First-principles data

HSE06 predicts that Ba6ZrS8 (space group Fm-3m) has a computed bandgap of 3.16 eV.
r2SCAN gives Ni47RhGe16 (space group I4/mmm) a cell volume per atom of 11.1 A^3/atom.
a fit to the RPA's screening (on r2SCAN's bands) gives La3Zn3Ge2SbO14 (space group P321) an inverse screening length of 1.40 Å⁻¹.
HSE06 gives Ca7CuV8O16 (space group C2) a ρ of 4.61 g cm⁻³ and a decomposition energy (negative if stable) of 89 meV atom⁻¹.
HSE06 gives half-Heusler ScPtSb a computed Eg (direct) of 1.40 eV and a computed band gap including spin-orbit coupling of 0.79 eV.
band alignment in G0W0 (on r2SCAN's bands) predicts that the (100) face of SrSnGeO5 (space group C2/c) has a quasiparticle ionisation energy (IE) from G_0W_0 of 8.61 eV and an electron affinity χ of the lowest-energy surface from G_0W_0 of 3.36 eV.
HSE06 predicts that Ga2GeO5 (space group Pnnm) has a computed Eg (direct) of 4.51 eV and a computed band gap including spin-orbit coupling of 4.51 eV.
HSE06+D3 gives BiSb2Te3 (space group P-3m1) a ρ of 7.48 g cm⁻³ and a decomposition energy (negative if stable) of 7 meV atom⁻¹.
r2SCAN gives Fe3Al8 (space group C2/c) a net spin moment of 0.00 μB per atom.
r2SCAN predicts that CaNi2Hg (space group Pmma) has a net spin moment of 0.00 μB per atom.
B3LYP gives Sn15SiO32 (space group Fmmm) a computed bandgap of 2.88 eV.
PBEsol predicts that the (001) surface of Ta2VB4 (space group Immm) has an E_surf of 3.80 J/m².
r2SCAN predicts that the (001) face of Sc3MgPt2 (space group Pmc21) has an E_surf of 1.27 J/m².
r2SCAN+U (on a learned potential's structures, which DFT didn't relax again where its forces were small, with any size correction from that potential's own relaxations) gives double perovskite La2NiTiO6 (ion: O, by: vacancy, directions: 3) (remark: here with no correction for the supercell's size) a migration barrier Em for 3D O diffusion by the vacancy mechanism of 0.93 eV.
r2SCAN gives the (010) face of Ca3MoO6 (space group P21/c) an E_surf of 1.04 J/m².
r2SCAN+U gives Ni8Co3Sn(PO4)8 (space group P1) (remark: the magnetic order is undecided) a net spin moment of 0.10 μB per atom.
r2SCAN predicts that Mo2GaC MAX phase (space group P63/mmc) has a ρ of 8.58 g cm⁻³, a decomposition energy (negative if stable) of 46 meV atom⁻¹, a cohesive energy per atom of 5.55 eV per atom and an electronic density of states at the Fermi level N(EF) of 0.54 per eV per atom. Experiment gives it a density of 8.79 g/cm³ (theoretical density from lattice parameters).
r2SCAN gives hexagonal rhodium monoboride a ρ of 9.35 g cm⁻³, a decomposition energy (negative if stable) of -64 meV atom⁻¹, a cohesive energy per atom of 6.25 eV per atom and an electronic density of states at the Fermi level N(EF) of 0.13 per eV per atom.
HSE06+D3 gives CuIn2AsTe2 (space group I-4m2) a formation energy of -0.31 eV per atom.
vdW-DF-cx gives Hf8SnTe7Se32 (space group C2/m) a formation energy of -0.67 eV per atom.
r2SCAN predicts that NaTc3As2 (space group C2/m) has a formation energy of -0.31 eV per atom.
HSE06 predicts that chalcopyrite CdSnP2 (space group I-42d) has a computed bandgap of 1.17 eV. In experiments on CdSnP2 (I-42d), the band gap is 1.17 eV.
r2SCAN gives BaPd2O4 (space group I41/a) a ρ of 6.73 g cm⁻³, a decomposition energy (negative if stable) of 76 meV atom⁻¹, a cohesive energy per atom of 4.37 eV per atom and an electronic density of states at the Fermi level N(EF) of 0.46 per eV per atom.
r2SCAN+rVV10 predicts that silicon monotelluride (space group Cmc21) has a ρ of 4.50 g cm⁻³, a decomposition energy (negative if stable) of 59 meV atom⁻¹ and a cohesive energy per atom of 3.67 eV per atom.
r2SCAN predicts that Sr12Lu23SbO48 (space group Cm) has a cell volume per atom of 14.2 A^3/atom.
r2SCAN gives a neutral O vacancy in perovskite CaRhO3 (oxygen chemical potential at its upper limit) an energy of formation of 2.94 eV.
r2SCAN gives CoIr16Si15 (space group Cm) a ρ of 13.22 g cm⁻³, a decomposition energy (negative if stable) of 49 meV atom⁻¹, a cohesive energy per atom of 6.55 eV per atom and an electronic density of states at the Fermi level N(EF) of 0.23 per eV per atom.
r2SCAN predicts that Ti8H (space group P-3m1) has a net spin moment of 0.00 μB per atom.
HSE06 predicts that Mg2ZnTe3 (space group Cmc21) has a computed bandgap of 3.03 eV.
r2SCAN gives the (010) face of LaPdCd2 (space group Cmcm) an E_surf of 1.05 J/m².
r2SCAN+rVV10 gives the (211) face of PtTe (space group P42/m) an E_surf of 0.99 J/m².
r2SCAN gives the (100) face of Er3Zn7Ga4 (space group C2/m) a work function φ of 3.67 eV.